Simulation summary

## orthorhombic Ni2GeSi (space group Pmm2, orthorhombic)
PBEsol results
V/N: 12 Å³/atom

## r-boron nitride (space group R3m, rhombohedral)
LDA results
V/N: 8 Å³/atom
observed: BN (F-43m): volume = 5.91 Å³/atom (diffraction)

## trigonal LaAl2Pb2 (space group P-3m1, trigonal)
SevenNet-0 (machine-learned potential) results
V/N: 29 Å³/atom

## hexagonal CoCu (space group P6_3/mmc, hexagonal)
MEAM (force field) results
V/N: 12 Å³/atom

## monoclinic Ge3Si3N8 (space group Pm, monoclinic)
MACE-MPA-0 (machine-learned potential) results
V/N: 12 Å³/atom

## tetragonal HfO2 (hafnia) (space group P4_2/nmc, tetragonal)
PBE results
V/N: 11 Å³/atom
observed: HfO2 (P21/c): volume = 11.53 Å³/atom (diffraction)

## GeSiO4 (space group P21/c)
PBEsol results
V/N: 9 Å³/atom

## O1-CoO2 (space group P-3m1)
rev-vdW-DF2 results
V/N: 10 Å³/atom
observed: CoO2 (Cm): volume = 10.12 Å³/atom (diffraction)

## tetragonal Nb5VSn2 (space group P-4m2, tetragonal)
AM05 results
V/N: 18 Å³/atom

## orthorhombic Zr3WRu2Si3 (space group Amm2, orthorhombic)
PET-MAD-S 1.6 (machine-learned potential) results
V/N: 16 Å³/atom

## InAlO3 (space group C2/m)
AM05 results
V/N: 11 Å³/atom

## hexagonal close-packed magnesium metal
r²SCAN results
V/N: 23 Å³/atom
observed: volume = 23.24 Å³/atom (diffraction)

## rhombohedral Sc3AlGa4S12 (space group R3, rhombohedral)
PBE results
V/N: 20 Å³/atom

## hexagonal NbP (niobium phosphide) (space group P-6m2, hexagonal)
PET-MAD-S 1.6 (machine-learned potential) results
V/N: 16 Å³/atom

## monoclinic W2MoS5Se (space group Cm, monoclinic)
PBE+D3(BJ) results
V/N: 18 Å³/atom

## orthorhombic Li9Bi2Sb (space group Immm, orthorhombic)
BLYP results
V/N: 19 Å³/atom

## TiIrO4 (space group P21/c)
SevenNet-l3i5 (machine-learned potential) results
V/N: 11 Å³/atom

## tetragonal MgZnO2 (space group P4/mmm, tetragonal)
PBEsol results
V/N: 10 Å³/atom

## monoclinic HfZrCl8 (space group P2, monoclinic)
PBE+D3(BJ) results
remark: doubtful
V/N: 27 Å³/atom

## triclinic Si5C7 (space group P1, triclinic)
PBE results
V/N: 9 Å³/atom

## carobbiite (potassium fluoride)
PBEsol results
V/N: 19 Å³/atom
observed: volume = 19.11 Å³/atom (diffraction)

## rhombohedral ZnSnTe3 (space group R3m, rhombohedral)
MACE-MPA-0 (machine-learned potential) results
V/N: 29 Å³/atom

## Pb2HfTiO6 (space group P4mm)
SevenNet-l3i5 (machine-learned potential) results
V/N: 14 Å³/atom

## monoclinic YGaAlN3 (space group P2_1, monoclinic)
MACE-MPA-0+D3(BJ) (machine-learned potential) results
V/N: 13 Å³/atom